Simulation summary

NH4NaLi2Lu3Be2F17 [R3] | PBE0 | volume: 11.6 Å³/atom
Tl2Ge2O7 [P21/c] | DFT-r2SCAN | volume: 13.8 Å³/atom
LuTc2SiC [Cmcm] | DFT-r2SCAN | volume: 13.8 Å³/atom
titanium tin nitride (Ti10Sn2N5) [I4/mmm] | DFT-r2SCAN | volume: 13.2 Å³/atom
Sc5Hf6B10C6 [P-3m1] | r²SCAN+rVV10 | volume: 11.1 Å³/atom
mercury thorium telluride (HgTh6Te5) [P4/mmm] | r²SCAN+rVV10 | volume: 28.3 Å³/atom
neodymium platinum silicide (NdPtSi) [I41md] | DFT-r2SCAN | volume: 21.3 Å³/atom
cadmium indium tin oxide (Cd2In3Sn3O12) [R3] | DFT-r2SCAN | volume: 13.0 Å³/atom
LaOBr (lanthanum oxide bromide) [P4/nmm] | r²SCAN+rVV10 | volume: 21.2 Å³/atom; vs measured: volume 21.07 Å³/atom (diffraction)
spinel zinc cobaltite | DFT-r2SCAN | volume: 9.4 Å³/atom
titanium tin nitride (Ti3SnN) [Pm-3m] | DFT-r2SCAN | volume: 14.9 Å³/atom
B2 HfCo [Pm-3m] | DFT-r2SCAN | volume: 15.9 Å³/atom; vs measured: volume 15.84 Å³/atom (diffraction)